Q: What does r2SCAN give for Pr2Ni2Tl in Cmmm?
A: The volume is 23 Å³ per atom.

Q: What does r2SCAN give for CaPtGa in Pnma, orthorhombic?
A: The volume is 20 Å³ per atom.
In experiments on it, the volume is 20.14 Å³/atom (diffraction).

Task: estimate the optB86b-vdW result for CaSb4Te7 in P-3m1, trigonal.
Answer: volume 33 Å³ per atom

Task: estimate the r2SCAN result for ScMg2Ni in Cmcm.
Answer: volume 19 Å³ per atom

Task: estimate the r2SCAN result for TaAs in Fm-3m (no spin).
Answer: volume 18 Å³ per atom

Q: What does rev-vdW-DF2 give for ScTeSe4 in C2/m, monoclinic?
A: The volume is 26 Å³ per atom.

Task: estimate the HSE06 result for CuAu-ordered InAlAs2 in P-4m2.
Answer: volume 25 Å³ per atom

Task: estimate the r2SCAN result for Fe3AlSi2 in P-3m1, trigonal.
Answer: volume 10 Å³ per atom

Q: What does HSE06 give for NaBa3SbO6 in R-3c, rhombohedral?
A: The volume is 17 Å³ per atom.

Task: estimate the r²SCAN+rVV10 result for WTeSe in C2/m, monoclinic.
Answer: volume 24 Å³ per atom

Q: What does r²SCAN+rVV10 give for HgPt2Se3 in P-3m1, trigonal?
A: The volume is 21 Å³ per atom.
In the lab, HgPt2Se3 (C2/m) shows a volume of 23.82 Å³/atom (diffraction).

Q: What does HSE06 give for ordered Mg0.5Zn0.5S in P-4m2, tetragonal?
A: The volume is 21 Å³ per atom.